Calculated properties

A two-dimensional structure of orthorhombic AsBrSn2 (Pmn2_1) (2 layers) was studied in HSE03, where its calculated energy band gap equals 0.7 eV.
Within SCAN, a Ga atom occupying a Si lattice site in monoclinic GePt4Si (C2/m) (1 in 4) (remark: doubtful: it includes the strain energy of another functional's geometry) is found to have an energy of substitution of 0.8 eV.
Within DFT-PBEsol, the beta-N4Si3 (0001) surface (5.8 Å film) is found to have an IP of 6.2 eV.
A two-dimensional structure of rhombohedral BiSSbTe2 (R3m) (2 layers) was studied in DFT (LDA) (remark: doubtful), where its E_vac − E_CBM equals 5.6 eV.
A neutral Mg-on-Zn antisite (site 1 of 2) in tetragonal MgO4Zn3 (I-42m) (32-atom cell, from the pure elements) was studied in MACE-MPA-0 (machine-learned potential), where its E_form equals -2.4 eV.
A two-dimensional structure of monoclinic Ge2SSe (P2_1/m) (1 layer) was studied in HSE06@PBE, where its IP equals 5.2 eV. In experiments on Ge2SSe (alloy, Pnma), the ionisation energy is 5.6 eV (XPS).
Within DFT-PBE, a sheet of Sn3S2Se4 (C2/m) (1 layer) is found to have an E_vac − E_CBM of 5.1 eV.
the monoclinic Al2As2BGaSb2 (010) surface (Cm) (4.0 Å film) was studied in PET-MAD-S 1.6+D3(BJ) (machine-learned potential), where its specific surface energy equals 0.7 J/m².